1. Ge3 Pb1 [No. 186]: PET-OMat-S (machine-learned potential) isotropic shear modulus μ (Hill approximation) 23.59 GPa, Hill-averaged Young's modulus 60.01 GPa, elastic stiffness constant C$_{11}$ 75.03 GPa, elastic stiffness constant C$_{12}$ 31.48 GPa, elastic stiffness constant C$_{13}$ 23.63 GPa, elastic stiffness constant C$_{33}$ 86.79 GPa
2. Nb1 O8 Ti2 Zr1 [No. 44]: SevenNet-0 (machine-learned potential) isotropic shear modulus μ (Hill approximation) 76.14 GPa, Hill-averaged Young's modulus 201.4 GPa, ν$_{VRH}$ 0.323, speed of sound (longitudinal, polycrystalline) 7.788 km s⁻¹, isotropic aggregate V$_S$ 3.986 km s⁻¹, Debye temperature from elastic constants 584.3 K
3. Li1 Nb1 O6 Te1 [No. 146]: PET-OMat-S (machine-learned potential) isotropic shear modulus μ (Hill approximation) 90.11 GPa, Hill-averaged Young's modulus 213.3 GPa, elastic stiffness constant C$_{11}$ 216.3 GPa, elastic stiffness constant C$_{12}$ 21.65 GPa, elastic stiffness constant C$_{13}$ 77.37 GPa, elastic stiffness constant C$_{33}$ 241.2 GPa
4. zinc-blende InP [F-43m]: r²SCAN isotropic shear modulus μ (Hill approximation) 34.58 GPa, Hill-averaged Young's modulus 88.83 GPa, elastic stiffness constant C$_{11}$ 98.52 GPa, elastic stiffness constant C$_{12}$ 53.75 GPa, elastic stiffness constant C$_{44}$ 46.28 GPa [observed: shear modulus 34 GPa, Young's modulus 86 GPa, C11 101.1 GPa (zincblende, 300 K), C12 56.1 GPa, C44 45.6 GPa]
5. B4PN3 [P-43m]: GFN1-xTB (tight binding) isotropic shear modulus μ (Hill approximation) 240.7 GPa, Hill-averaged Young's modulus 566.7 GPa, elastic stiffness constant C$_{11}$ 538.3 GPa, elastic stiffness constant C$_{12}$ 169.9 GPa, elastic stiffness constant C$_{44}$ 287.8 GPa, ν$_{VRH}$ 0.177
6. Hg2 Pb1 S1 Se2 [No. 164]: PET-OMAD-S (machine-learned potential) isotropic shear modulus μ (Hill approximation) 16.43 GPa, Hill-averaged Young's modulus 45.41 GPa, elastic stiffness constant C$_{11}$ 85.07 GPa, elastic stiffness constant C$_{12}$ 54.78 GPa, elastic stiffness constant C$_{13}$ 52.15 GPa, elastic stiffness constant C$_{33}$ 86.38 GPa
7. Cd3 Hg1 Se5 Zn1 [No. 9]: PET-OMAD-S (machine-learned potential) isotropic shear modulus μ (Hill approximation) 17.06 GPa, Hill-averaged Young's modulus 46.27 GPa, frequency of the highest optical mode at Γ in the computed cell 207.9 cm^-1, total energy with respect to the Cm configuration with 33% unlike-atom pairs -3.273 meV per atom, ν$_{VRH}$ 0.356, speed of sound (longitudinal, polycrystalline) 3.524 km s⁻¹
8. La1 O6 Sb2 Sc1 [No. 160]: SevenNet-0+D3(BJ) (machine-learned potential) isotropic shear modulus μ (Hill approximation) 13.05 GPa, Hill-averaged Young's modulus 36.50 GPa, ν$_{VRH}$ 0.398, speed of sound (longitudinal, polycrystalline) 3.986 km s⁻¹, isotropic aggregate V$_S$ 1.640 km s⁻¹, Debye temperature from elastic constants 211.2 K
9. ordered CdSe$_{0.5}$Te$_{0.5}$ [No. 115]: SevenNet-0 (machine-learned potential) isotropic shear modulus μ (Hill approximation) 9.79 GPa, Hill-averaged Young's modulus 26.95 GPa, energy per atom referenced to the R3m structure -5.42 meV per atom
10. Ag1 As1 Br6 Cs2 [No. 123]: PET-MAD-S 1.6 (machine-learned potential) isotropic shear modulus μ (Hill approximation) 12.26 GPa, Hill-averaged Young's modulus 31.41 GPa, elastic stiffness constant C$_{11}$ 52.12 GPa, elastic stiffness constant C$_{12}$ 19.14 GPa, elastic stiffness constant C$_{13}$ 11.81 GPa, elastic stiffness constant C$_{33}$ 33.13 GPa
11. ordered Sn$_{0.75}$Si$_{0.25}$ [No. 115]: PET-OMAD-S (machine-learned potential) isotropic shear modulus μ (Hill approximation) 20.30 GPa, Hill-averaged Young's modulus 53.25 GPa, elastic stiffness constant C$_{11}$ 80.25 GPa, elastic stiffness constant C$_{12}$ 24.40 GPa, elastic stiffness constant C$_{13}$ 37.18 GPa, elastic stiffness constant C$_{33}$ 66.58 GPa
12. Pb2SSe [Imma]: PET-MAD-S 1.6 (machine-learned potential) isotropic shear modulus μ (Hill approximation) 24.62 GPa, Hill-averaged Young's modulus 63.76 GPa, frequency of the highest optical mode at Γ in the computed cell 200.0 cm^-1, configurational energy (R$\bar{3}$m ordering taken as zero) 3.560 meV per atom, ν$_{VRH}$ 0.295, speed of sound (longitudinal, polycrystalline) 3.305 km s⁻¹
13. anatase TiO$_2$ [No. 141]: MACE-MPA-0+D3(BJ) (machine-learned potential) isotropic shear modulus μ (Hill approximation) 54.64 GPa, Hill-averaged Young's modulus 148.9 GPa, energy per atom referenced to the P3121 structure -126.6 meV per atom, ν$_{VRH}$ 0.363, speed of sound (longitudinal, polycrystalline) 8.158 km s⁻¹, isotropic aggregate V$_S$ 3.784 km s⁻¹ [observed: TiO2 (phase not stated): transverse speed of sound 5.13 km/s (298 K); TiO2 (rutile, P42/mnm): shear modulus 108.1 GPa (isotropic polycrystalline average), Poisson's ratio 0.29 (isotropic polycrystalline average), longitudinal speed of sound 9.21 km/s; TiO2 (tetragonal): Young's modulus 283 GPa]
14. As3 B1 In2 [No. 156]: SevenNet-0 (machine-learned potential) isotropic shear modulus μ (Hill approximation) 15.73 GPa, Hill-averaged Young's modulus 43.18 GPa, elastic stiffness constant C$_{11}$ 75.29 GPa, elastic stiffness constant C$_{12}$ 45.32 GPa, elastic stiffness constant C$_{13}$ 42.28 GPa, elastic stiffness constant C$_{33}$ 99.46 GPa
15. Ba3ZrSn2O9 [P4/mmm]: MACE-MPA-0 (machine-learned potential) isotropic shear modulus μ (Hill approximation) 82.36 GPa, Hill-averaged Young's modulus 205.9 GPa, ν$_{VRH}$ 0.250, speed of sound (longitudinal, polycrystalline) 6.136 km s⁻¹, isotropic aggregate V$_S$ 3.543 km s⁻¹, Debye temperature from elastic constants 475.6 K
16. Co7 Fe1 [No. 69]: EAM (force field) isotropic shear modulus μ (Hill approximation) 55.43 GPa, Hill-averaged Young's modulus 150.0 GPa